PrFe4P12 in Im-3 | DFT (PBE) | bulk modulus 157 GPa
diamond (C) | r2SCAN+D3 | bulk modulus 455 GPa; vs lab value: bulk modulus = 442 GPa (diamond, isothermal)
titanite-type CaSi$_{2}$O$_{5}$ in #15 | BEEF-vdW, Reuss's bound, as under hydrostatic pressure | bulk modulus 154 GPa; vs lab value: bulk modulus = 178.2 GPa (single crystal, single-crystal X-ray diffraction to 5.9 GPa)
C15 TaV$_{2}$ in #227 | BEEF-vdW | bulk modulus 198 GPa; vs lab value: bulk modulus = 194 GPa (C15, 298 K)
tistarite (Ti$_{2}$O$_{3}$) | PBE+D3 | bulk modulus 224 GPa; vs lab value: bulk modulus = 206 GPa (powder, synchrotron X-ray diffraction in a diamond anvil cell)
B1 RbCl | r2SCAN+D3 | bulk modulus 18 GPa; vs lab value: bulk modulus = 15.6 GPa (ultrasonic)
B$_{4}$C in #8 | r2SCAN+rVV10 | bulk modulus 248 GPa; vs lab value: B4C (R-3m): bulk modulus = 234.9 GPa (ceramic, 298 K, ultrasonic)
orthorhombic CuFe$_{2}$S$_{3}$ | PBE0 | bulk modulus 65 GPa; vs lab value: bulk modulus = 55.3 GPa (cubanite, single crystal, isothermal, pressure derivative assumed 4, static compression)
Ca$_{2}$N in #166 | vdW-DF-cx, Reuss's bound, as under hydrostatic pressure | bulk modulus 34 GPa; vs lab value: bulk modulus = 45 GPa (synchrotron powder XRD in a diamond-anvil cell at room temperature)
tetragonal zircon BiVO$_{4}$ | rev-vdW-DF2 | bulk modulus 118 GPa; vs lab value: BiVO4 (C2/c): bulk modulus = 150 GPa
PbCrO4 in P21/c | vdW-DF-cx | bulk modulus 50 GPa; vs lab value: bulk modulus = 57 GPa (powder, 295 K, X-ray diffraction in a diamond cell)
Be4Si2O7(OH)2 in Cmc21 | PET-OMAD, Reuss's bound at 300 K, on a structure that the potential relaxed and DFT didn't | bulk modulus 60 GPa; vs lab value: bulk modulus = 70 GPa (bertrandite, single crystal, isothermal, static compression)